Computed values

Q: What does PBE give for Mg2TiGeO6 in R3 (-1.6% biaxial strain in the (0001) plane)?
A: The lattice constant a is 4.982 Å, the lattice constant c is 14.06 Å, the density is 4.370 g/cm³, the mean distance to the nearest neighbour is 1.903 Å, the shortest distance from Ge to its first shell of neighbours is 1.854 Å and the longest distance from Ge to its first shell of neighbours is 2.011 Å.

Q: What does PBEsol give for Ca2ZnF6 in Immm?
A: The volume is 12.3 Å³ per atom.

Task: estimate the vdW-DF-cx result for Ba2GeO4 (barium orthogermanate) in Pnma.
Answer: theoretical smallest direct gap 4.355 eV

Task: estimate the PBEsol result for TaTi2VO8 in Cm.
Answer: energy of formation -2.91 eV per atom

Task: estimate the rSCAN result for NbWV2S8 in P-6m2 (no spin) (remark: doubtful).
Answer: density of states within about 0.4 eV of the Fermi level 0.534 states/eV per atom

Task: estimate the HSE06@PBE result for GaAlO3 in Cm (-1.5% uniaxial strain along [001]).
Answer: theoretical smallest direct gap 5.127 eV
In the lab, GaAlO3 (alloy, R-3c) shows a band gap of 6.45 eV (film, XPS energy-loss onset).

Q: What does SevenNet-l3i5 (machine-learned potential) give for BaLaFe2O6 in Fm-3m (-2% uniaxial strain along [111])?
A: The energy relative to the unstrained cell is 3.092 meV/atom and the uniaxial stress, positive in tension is -3.953 GPa.

Task: estimate the revPBE result for MoTa2VO8 in Cm.
Answer: net moment 0.25 μB per atom